Calculated properties

Crystal & Symmetry & Functional & Remark & Result & measured \\
\hline
bismuth manganese gallium oxide (Bi2MnGaO6) & Pc & r²SCAN+U+rVV10 & the magnetic order is undecided & largest atomic moment 3.31 μB; magnetisation 0.36 T; lead of parallel spins over the best other order 0.0 meV per magnetic atom & - \\
HfSiO4 & I41/amd & PBE & - & shear modulus 103.4 GPa; Young's modulus 267 GPa & Young's modulus 297 GPa (powder, nanoindentation) \\
La3CI6 & P-1 & r²SCAN+rVV10 & - & magnetic moment 0.00 μB/atom & - \\
LiNbN2 & P3m1 & r2SCAN & - & density 4.76 g/cm³; energy above competing phases 71 meV/atom; cohesive energy 5.47 eV/atom & - \\
tusionite (MnSnB2O6) & - & PBE+U & - & volume 10.5 Å³/atom & volume 10.15 Å³/atom (diffraction) \\
Fe5Rh3 intermetallic & Im-3m & PBE & - & magnetic moment 2.25 μB/atom & - \\
TaOsIr intermetallic & P63/mmc & r2SCAN & - & formation energy -0.42 eV/atom & - \\
rock-salt RbF & Fm-3m & r²SCAN+rVV10 & - & computed least direct gap 6.49 eV & band gap 10.3 eV (rock salt, mostly low-temperature values) \\
silver iron chloride (AgFeCl3) & Cmcm & r2SCAN & - & magnetic moment 0.00 μB/atom & - \\
calcium magnesium manganese nitride (CaMgMnN2) & P21/m & r2SCAN & - & volume 12.8 Å³/atom & - \\
Eu2H2O & P-3m1 & r2SCAN & - & magnetic moment 2.80 μB/atom & - \\
Zr3Pt intermetallic & Pm-3n & PBE & - & computed band gap 0.00 eV & - \\
P2Cl7 & R3 & r²SCAN+D4 & - & formation energy -0.81 eV/atom & - \\
lithium manganese oxide & Pmc21 & r²SCAN+U & - & density 4.41 g/cm³; energy above competing phases 38 meV/atom & LiMn2O4 (spinel, Fd-3m): density 4.2 g/cm³ (theoretical (X-ray) density) \\
lanthanum molybdenum boride (LaMo4B4) & P42/n & r2SCAN & - & density 7.55 g/cm³; energy above competing phases 183 meV/atom; cohesive energy 5.97 eV/atom; states at Fermi level 0.61 per eV per atom & - \\
MoSBr & F-43m & DD-r²SCANH with spin-orbit coupling & - & computed band gap 1.89 eV & - \\